* orthorhombic ordered EuS0.25Se0.5Te0.25 (Cmmm): PBEsol frequency of the lowest Γ-point optical mode (negative values denote imaginary frequencies) 61.24 cm^-1
* tetragonal Sr2CuZnO4 (P4/mmm), ε_biax = -1% in the (001) plane: PBEsol frequency of the lowest Γ-point optical mode (negative values denote imaginary frequencies) 66.80 cm^-1
* CaAl2Te4 (I422): BEEF-vdW elastic constant C13 13.77 GPa, elastic constant C33 72.88 GPa, elastic constant C44 17.43 GPa, VRH Poisson's ratio 0.322
* Ti3Nb (Amm2): SCAN (remark: doubtful: it includes the strain energy of another functional's geometry) E_form 0.0 eV atom⁻¹
* CaIr3B (Pm-3m): SevenNet-l3i5 (machine-learned potential) frequency of the lowest Γ-point optical mode (negative values denote imaginary frequencies) -71.20 cm^-1
* trigonal MgCdZnO3 (P3m1): PBEsol on HSE06 bands with spin–orbit coupling mean mobility of electrons over crystal directions at room temperature 195.7 cm2/V·s, μ_e in the basal plane at room temperature 177.1 cm2/V·s, μ_n (∥ c, T = 300 K) 233.0 cm2/V·s, electron mobility μ_e in the loading direction at room temperature 177.1 cm2/V·s, mean transverse electron mobility (⊥ to the loading axis, 300 K) 205.1 cm2/V·s
* triclinic LiAgHgSiSe3Te (P1): PET-OMat-S (machine-learned potential) mean atomic volume 27 Å^3/atom
* cubic ScMnCo4 (F-43m): MACE-MPA-0 (machine-learned potential) E_form -0.2 eV atom⁻¹
* tetragonal PtTeO4 (I-4): r²SCAN mean atomic volume 15 Å^3/atom
* trigonal LiZrSe2 (P-3m1), uniaxial [0001] strain of +1.5%: r²SCAN average Poisson strain -0.236 %
* MgLuScIn (F-43m), on the lattice of MgLaScIn: r²SCAN resistivity ρ at 300 K 27 μΩ-cm
* rhombohedral Zr2PdAl3 (R-3m), uniaxial [1-100] strain of +3%: r2SCAN-L mean atomic volume 18 Å^3/atom
* tetragonal BaGa2O4 (barium gallate) (I4_1/a): SevenNet-l3i5 (machine-learned potential) E_form -1.9 eV atom⁻¹
* MnCu8 (I4/mmm): r²SCAN (remark: not the ground state) mean atomic volume 12 Å^3/atom
* tetragonal MnMg3Se4 (P-42m): PBEsol+DMFT long-time d-shell moment in the paramagnet (maximum over sites) 4.828 μ_B, largest instantaneous d-electron local moment 4.846 μ_B
* Cd2Mg3ZnS6 (Cm): r2SCAN+D4 electron effective mass m* 0.22 mₑ
* hexagonal Ta2Ti3N5 (P-6m2): HSE06 E_form -1.4 eV atom⁻¹
* orthorhombic V5Cr (Cmmm): PBEsol mean atomic volume 13 Å^3/atom
* rhombohedral ordered Mg0.4Cd0.2Zn0.4S (R3m): PBEsol static relative permittivity 8
* tetragonal LaSn2Sb (P4/mmm): TM mean atomic volume 26 Å^3/atom
* tetragonal Cd4SrO5 (I4/m): evGW0@r2SCAN computed band gap 1.2 eV
* rhombohedral Na3MnH6 (R-3), -3.6% (11-20) biaxial strain, out-of-plane dimension fixed: HSEsol (remark: without LO-TO splitting) highest Γ-point phonon frequency 1879 cm^-1
* Ga3Al2AsSb4 (R3m), -1.6% uniaxial strain along [0001]: PBEsol DOS within ~0.2 eV of E_F 0.048 states/eV per atom, E(ε) − E(0) 2.144 meV/atom, uniaxial normal stress (compression negative) -1.541 GPa
* Sc2S3 (R-3c), +1.6% biaxial strain in the (11-20) plane, other dimensions held: r²SCAN E(ε) − E(0) 6.537 meV/atom, direction-averaged in-plane stress σ_ip (positive for tension) 2.981 GPa
* orthorhombic LaNi2PN (Cmcm): LDA DOS within ~0.2 eV of E_F 0.650 states/eV per atom
* monoclinic gallium sesquiselenide: LDA E_form -0.5 eV atom⁻¹ [experiment: Ga2Se3 (phase not stated): formation enthalpy -406 kJ/mol]
* tetragonal AuGaSnS4 (I-4): r²SCAN ρ 5.135 g/cm³, average nearest-neighbor distance 2.341 angstrom, a 5.648 angstrom, lattice constant c 10.41 angstrom, mean bond length between the Au site and its 4 nearest neighbours 2.505 angstrom
* Be2Sn2PAs3 (C2), -1.5% biaxial strain in the (001) plane: PBEsol mean atomic volume 21 Å^3/atom
* Tl3VSe4 (I-43m): r²SCAN (remark: without LO-TO splitting) highest Γ-point phonon frequency 374 cm^-1 [experiment: highest zone-centre phonon 366 cm⁻¹ (at 300 K, by Raman spectroscopy)]
* orthorhombic TiSi3C4 (Amm2), ε_biax = +1% in the (001) plane: r²SCAN E(ε) − E(0) 2.348 meV/atom, direction-averaged in-plane stress σ_ip (positive for tension) 3.457 GPa
* orthorhombic SrLiZn2Ga (Imm2): PET-MAD-S 1.6 (machine-learned potential) (remark: without LO-TO splitting) highest Γ-point phonon frequency 358 cm^-1
* orthorhombic GeSi5 (Imm2), uniaxial [001] strain of +2%: sX-LDA computed band gap 0.7 eV